When Li2PbSnS5 (P3m1) is calculated with vdW-DF-cx, the energy of formation is -0.7 eV per atom.

We ran DFT-PBEsol on Zn2SSe (P3m1) (under an applied pressure of 1.5 GPa) and found that its change in volume is -1.989 %.

When BaCrO2 (P4/mmm) is calculated with DFT-PBE, the density is 5.835 g/cm³, the mean distance to the nearest neighbour is 2.202 Å, the lattice constant a is 4.002 Å, the lattice constant c is 3.933 Å and the mean distance from the Ba site to its 8 nearest neighbours is 2.805 Å.

When Sn5C3Ge2 (R3m) is calculated with DFT-PBEsol, the density of states within about 0.2 eV of the Fermi level is 0.258 states/eV per atom.

We ran DFT-r2SCAN on a two-dimensional structure of GeSn2S3Se3 (remark: doubtful) and found that its ionization potential is 6.6 eV.

We ran PET-OMat-S (machine-learned potential) on Fe3CoPtNi (P3m1) (-2.25% biaxial strain in the (0001) plane) and found that its volume is 12 Å³ per atom.

When L12 PtNi3 (Pm-3m) is calculated with DFT-PBE, the lattice constant a is 3.654 Å, the density is 12.63 g/cm³, the mean distance to the nearest neighbour is 2.584 Å, the shortest distance from Pt to its first shell of neighbours is 2.584 Å and the longest distance from Pt to its first shell of neighbours is 2.584 Å. In experiments on it, a = 3.646 Å (295 K).

We ran DFT-PBE on LaScNiO4 (I4mm) and found that its net moment is 0.1 μB per atom.

We ran DFT-PBEsol on Zn2ZrTiO6 (C2/m) (-2% biaxial strain in the (001) plane) and found that its hole mass (harmonic mean over directions) is 0.874 m_e.

We ran LDA+U on BaY2CoO5 (Immm) and found that its largest spin moment on one atom is 2.698 μB.

We ran DFT-r2SCAN on La3AlO6 (Cm) and found that its energy of formation is -3.6 eV per atom.

We ran MACE-MPA-0 (machine-learned potential) on C14 TaMn2 (-3% (10-10) biaxial strain) and found that its volume is 13 Å³ per atom. Experiment gives unstrained TaMn2 (P63/mmc) a volume of 13.26 Å³/atom (diffraction).

We ran PET-MAD-S 1.6 (machine-learned potential) on Ba3SrNb2O9 (P-3m1) (+1.5% (0001) biaxial strain) and found that its energy relative to the unstrained cell is 3.797 meV/atom and its mean in-plane stress, positive in tension is 2.579 GPa.

We ran r2SCAN+SOC on AlSb (F-43m) and found that its volume is 30 Å³ per atom. Experimentally, AlSb (F-43m) has a volume of 28.86 Å³/atom (diffraction).

We ran revPBE on Sc3InN4 (C2/m) (-1.5% biaxial strain in the (001) plane, other dimensions held) and found that its hole mass (harmonic mean over directions) is 0.609 m_e.

When SnC (P63mc) (+3% uniaxial strain along [1-100]) is calculated with WC, the hole mass (harmonic mean over directions) is 0.172 m_e, the energy relative to the unstrained cell is 9.887 meV/atom and the uniaxial stress, positive in tension is 6.458 GPa.

We ran PBE+U on CuCrV2O8 (C2/m) and found that its largest spin moment on one atom is 2.830 μB.

When stannite Cu2ZnGeSe4 (I-42m) (+1.5% (001) biaxial strain) is calculated with PET-OMAD-S (machine-learned potential), the volume is 22 Å³ per atom. Measurements on unstrained Cu2ZnGeSe4 (I-42m) find a volume of 21.73 Å³/atom (diffraction).

We ran DFT-r2SCAN on ZrSi3C4 (P3m1) (remark: doubtful: it includes the strain energy of another functional's geometry) and found that its energy of formation is -0.2 eV per atom.

When Ag6GeMoS8 (Pm) is calculated with PET-OMat-S (machine-learned potential), the lowest optical phonon at the zone centre (negative if imaginary) is 21.38 cm⁻¹.

We ran DFT-PBE on Cd2Sn2S3Te (Pmmm) and found that its energy of formation is -0.4 eV per atom.

We ran DFT-PBE on RuCoPtSi6 (Imm2) (-0.5% biaxial strain in the (100) plane) and found that its density of states within about 0.2 eV of the Fermi level is 0.360 states/eV per atom, its energy relative to the unstrained cell is 0.451 meV/atom and its mean in-plane stress, positive in tension is -0.958 GPa.

When HfO2 (P42/nmc) (-2% uniaxial strain along [001]) is calculated with DFT-PBEsol, the energy relative to the unstrained cell is 4.914 meV/atom and the uniaxial stress, positive in tension is -7.088 GPa.

When OsIrSe4 (P2/m) is calculated with LAK (remark: doubtful: it includes the strain energy of another functional's geometry), the energy of formation is -0.1 eV per atom.